Calculated properties

Compound	Space group	System	Theory	Remark	Static dielectric constant	measured
Al4CO4	Cmc2_1	uniaxial [010] strain of +1%	r2SCAN+D3(BJ)-ATM	-	5.9	-
CsRbAgSb	Ama2	+3% biaxial strain parallel to (001), zero out-of-plane strain	PBEsol	doubtful	13.7	-
RbKCaSnO4	P2/m	+3% biaxial strain in the (001) plane	PBEsol	-	14.0	-
BaSr2Tl3S3Cl3	Cm	+2% biaxial strain in the (001) plane	r²SCAN	-	10.7	-
AcAgOSe	P4/nmm	-	r²SCAN	-	19.5	-
RbKP2F8	C2	with the lattice vectors of RbKAs2F8	r²SCAN	-	9.1	-
AgAlSe2	P3m1	on the lattice of AgAlS2	PBEsol	-	14.1	-
CsTiO6Br	P312	with the lattice vectors of CsTiO6I	r²SCAN	-	12.5	-
Mg2Cd2STe3	Cm	at a pressure of 1 GPa	r²SCAN	-	8.5	-
Rb2Ag2ThS4	C2/m	-	r²SCAN	-	11.1	-
CsKWO2F4	Cm	-	PBEsol	-	10.7	-
LaLuCu2O2Se2	P4mm	-	r2SCAN+D4	-	19.9	-
BeMg3SeTeS2	Cm	-1.6% uniaxial strain along [010]	r²SCAN	-	7.2	-
ZrTi2Pt3Si3	P3m1	-2% (0001) biaxial strain	r²SCAN	-	20.6	-
ScGaAl2N4	R3m	-	SOGGA	-	10.5	-
TaGaF6	Fm-3m	-	PBEsol	-	9.6	-
CdMgZnTe3	Cm	-	PBEsol	-	10.3	-
cristobalite-type GeO2	P4_12_12	-	r²SCAN	-	5.3	GeO2 (P42/mnm): static permittivity 14.5 (single crystal, in the basal plane, infrared reflectance)
BAl3P3As	Pmm2	-	PBEsol	doubtful	11.8	-
LaCN2I	P2_1/m	-	r²SCAN	-	15.6	-
NaLuRuH6	F-43m	[110]–[001] shear strain: +6.75%	PBEsol	-	12.9	-
CsHS	R3m	-	PBEsol	-	6.9	-
SrB2SiO6	R-3	-	PBEsol	-	9.0	-
In3AlP4	I-42m	-2.4% biaxial strain in the (100) plane, other dimensions held	PBEsol	-	12.4	-
chalcopyrite CuAlSe2	-	-	PBEsol	doubtful	10.2	static permittivity 8.28 (in the basal plane, polarised infrared reflectivity)
Sr2AuBiO6	C2/m	-	PBEsol	-	17.3	-
ZnTe	-	-	PBEsol	doubtful	11.5	static permittivity 10.4 (cubic, 300 K)
Sr3CaZn2N3Cl3	Cm	-	r²SCAN	-	11.4	-
Na3Bi2SbTe6	C2/m	-	PBEsol	doubtful: it relaxed to a cell whose proportions differ from the given one's by over 8%	42.2	-
LiAlI4	I-4	-	PBEsol	-	5.0	-
Ga4AlBN6	R3	uniaxial [0001] strain of -1%	r²SCAN	-	9.9	-
BaSrN6Cl2	Pm	-	PBEsol	-	8.6	-